PET-MAD-S 1.6 (machine-learned potential) run on monoclinic Ga2B3N3As2 (Cm, #8) finished: formation enthalpy = -0.21 eV per atom
r2SCAN run on rhombohedral Co3Cu3Sn2 intermetallic (R-3m, #166) finished: magnetization M = 0.52 μB per atom
PBE+D3(BJ) run on MgCd2HgTe4 (Cm), -1.2% uniaxial strain along [001] finished: direction-averaged hole mass m_h (harmonic mean) = 0.178 mₑ
HSE06 run on rhombohedral Cd2SnSiO6 (R3, #146) finished: computed direct gap E_g,dir = 3.412 eV
r2SCAN run on monoclinic Ba2Sb2O5 (P2_1/c, #14), +1% (001) biaxial strain finished: lattice parameter a = 7.282 Å, b-axis lattice constant = 7.652 Å, c = 5.882 Å, density = 6.092 g cm⁻³, mean nearest-neighbor separation = 2.137 Å, minimum distance from Sb to its nearest neighbors = 1.960 Å
SevenNet-l3i5 (machine-learned potential) run on tetragonal potassium lanthanum ruthenium oxide KLaRu2O6 (P4/mmm, #123), -1% (100) biaxial strain finished: strain energy = 2.473 meV atom⁻¹, mean in-plane stress σ_∥ (positive = tensile) = -3.139 GPa
MACE-MPA-0 (machine-learned potential) run on tetragonal CaHfB4C4 (P4/m, #83) finished: lowest Γ-point phonon frequency excluding acoustic modes (imaginary reported as negative) = -46.86 1/cm
PBE run on Hf2S (P63/mmc), +0.75% biaxial strain in the (11-20) plane finished: lattice parameter a = 3.396 Å, c = 11.88 Å, density = 10.97 g cm⁻³, mean nearest-neighbor separation = 2.637 Å, minimum distance from Hf to its nearest neighbors = 2.637 Å, maximum first-shell bond length around hafnium = 2.643 Å [experimental value: unstrained Hf2S (P63/mmc): a = 3.37, c = 11.79 Å (X-ray diffraction), density 11 g/cm³ (x-ray)]
PET-MAD-S 1.6 (machine-learned potential) run on cubic Cu3Bi intermetallic (Fm-3m, #225) finished: formation enthalpy = 0.32 eV per atom
PBE+D3(BJ) run on monoclinic CuSbCl4 (P2/m, #10) (remark: without LO-TO splitting) finished: highest phonon wavenumber at q = 0 (without LO–TO splitting) = 250 1/cm
PBEsol run on cubic SrSi2, +1.5% (001) biaxial strain finished: volume per atom = 23.2 Å³/atom [experimental value: unstrained SrSi2 (P4332): volume 23.26 Å³/atom (diffraction)]
PBE0@PBE run on trigonal GaAl2BN4 (P3m1, #156) finished: computed direct gap E_g,dir = 5.314 eV